Calculated properties

trigonal Cu2Pt (P-3m1); WC; D(E) averaged from about 0.2 eV below to about 0.2 eV above EF: 0.345 states/eV per atom; avg. Fermi velocity vF: 8.461 10⁵ m/s
monoclinic NbW2S6 (Cm); r2SCAN+rVV10; S-site bond length averaged over the 3 nearest neighbours: 2.426 Å
Pt4Cu2InGa (P4/mmm); r2SCAN; formation energy from the elements: -0.40 eV/atom
tetragonal TaTiRu3Co3 (P-4m2); SevenNet-0 (machine-learned potential); average volume per atom: 13.3 Å3/atom
ZrTi5S8 (Cmmm), -3% uniaxial strain along [001]; PBEsol; average volume per atom: 16.3 Å3/atom
rhombohedral NiNa2Mn2O6 (R3), in the unit cell of NiAg2Mn2O6; PBEsol (remark: doubtful); electron effective mass: 2.87 m_0
trigonal SrCu2GeS4 (P3221); SevenNet-l3i5 (machine-learned potential); average volume per atom: 21.1 Å3/atom [measured: SrCu2GeS4 (P32): volume = 20.81 Å³/atom (diffraction)]
tetragonal Ti3HfCN3 (P4/mmm), uniaxial strain ∥ [110]: +3%; PET-OMat-S (machine-learned potential); strain energy Es: 10.88 meV/atom; uniaxial normal stress (compression negative): 11.24 GPa
triclinic Ag3AuS6 (P1); r2SCAN; B0: 45 GPa
tetragonal La5As4Bi (I4/mmm), uniaxial strain ∥ [110]: -2%; WC; D(E) averaged from about 0.2 eV below to about 0.2 eV above EF: 0.098 states/eV per atom
hexagonal Lu3O (P63/mcm), in the unit cell of Sc3O; TM; D(E) averaged from about 0.2 eV below to about 0.2 eV above EF: 0.811 states/eV per atom
cubic Mo4Cr3WMn4Ga4 (P-43m); AM05; total magnetic moment per atom: 0.48 μB per atom
triclinic C4H8N2O2Se (P-1), (010) biaxial strain, ε = -1%; rVV10 (remark: doubtful); directionally averaged hole effective mass (harmonic mean): 3.140 m_0
tetragonal KNaLiNiO2 (I-4m2); PBEsol; formation energy from the elements: -1.12 eV/atom
AgF (silver monofluoride), 2D sheet; LAK; conduction band minimum below the vacuum level: 4.81 eV
monoclinic OsS2Br12 (C2/m), 1.5 GPa; r2SCAN+rVV10; unit cell dimension a: 13.46 Å; b-axis lattice constant: 10.98 Å; lattice constant c: 6.078 Å; D_calc: 4.752 g cm⁻³; average nearest-neighbour interatomic distance: 2.339 Å; min. S–1NN distance: 2.192 Å